First-principles data

PbSnTe2 in R-3m | r2SCAN+rVV10 | volume: 33.1 A^3/atom
monoclinic Na4Cu3GaO8 in P2/m, monoclinic | r2SCAN+U | volume: 10.9 A^3/atom
rhombohedral Pb3SnTe4 in R-3m, rhombohedral | r2SCAN+rVV10 | volume: 33.6 A^3/atom
zinc-blende CoO in F-43m | r²SCAN | volume: 11.4 A^3/atom [lab value: CoO (Fm-3m): volume 9.68 Å³/atom (diffraction)]
Na2Mg5In3 in I4/mmm | r2SCAN+rVV10 | volume: 25.3 A^3/atom
Sc5S2 in C2/c | r²SCAN | volume: 20.3 A^3/atom
monoclinic Na6CdGe2 in C2/m, monoclinic | r²SCAN | volume: 25.9 A^3/atom
orthorhombic MgMn2Rh2O8 in Imm2, orthorhombic | r2SCAN+U | volume: 11.2 A^3/atom
trigonal Ca4GdBi3 in P-31m, trigonal | r²SCAN | volume: 32.1 A^3/atom
SrGaO(BO3) in Ccc2 | r²SCAN | volume: 14.8 A^3/atom [lab value: SrGaO(BO3) (Pccn): volume 14.18 Å³/atom (diffraction)]
wurtzite GeC in P63mc | r2SCAN+rVV10 | volume: 11.8 A^3/atom
monoclinic YSc3O6 in P2_1/m, monoclinic | r2SCAN+rVV10 | volume: 11.4 A^3/atom